Computed values

| crystal | symmetry | case | functional | remark | result | experiment |
|---|---|---|---|---|---|---|
| Cs3GaP2 | #14 | - | HSE | - | calculated widest gap near the Fermi level 1.706 eV; calculated gap between filled and empty levels 1.706 eV | - |
| kieserite-type H2MnO5Se | - | iron substitutional on manganese (Fe_Mn), substituted fraction x = 1/4 | HSE | not the ground state | calculated widest gap near the Fermi level 3.027 eV; calculated gap between filled and empty levels 3.027 eV; net spin moment of the cell 19 μB; largest spin moment on one atom 4.425 μB | - |
| 2H-Si | - | substitutional rhodium dopant (Rh_Si), substituted fraction x = 1/36 | HSE | - | calculated widest gap near the Fermi level 0.470 eV; calculated gap between filled and empty levels 0.000 eV | undoped Si (4-layer polytype, P63/mmc): band gap = 1.2 eV (optical transmission) |
| 3R-AgInO2 | - | - | TM | - | calculated widest gap near the Fermi level 0.366 eV; calculated gap between filled and empty levels 0.366 eV | band gap = 2.05 eV (3-layer polytype, powder, diffuse reflectance) |
| GaAl5N5P | Cm | - | DSH | - | calculated widest gap near the Fermi level 1.727 eV; calculated gap between filled and empty levels 1.727 eV | - |
| S2Zr | #186 | - | M11 | - | calculated widest gap near the Fermi level 6.402 eV; calculated gap between filled and empty levels 6.402 eV | S2Zr (P-3m1): band gap = 1.78 eV (single crystal, optical absorption) |
| NiO2Te | #1 | - | r2SCAN50 | - | calculated widest gap near the Fermi level 3.742 eV; calculated gap between filled and empty levels 3.742 eV; largest spin moment on one atom 1.762 μB | - |
| Re2S3Te | #2 | chlorine substitutional on sulfur (Cl_S) (site 2 of 3), substituted fraction x = 1/18 | HSE06+D3(BJ) | - | calculated widest gap near the Fermi level 1.075 eV; calculated gap between filled and empty levels 1.075 eV; net spin moment of the cell 1 μB; largest spin moment on one atom 0.623 μB | - |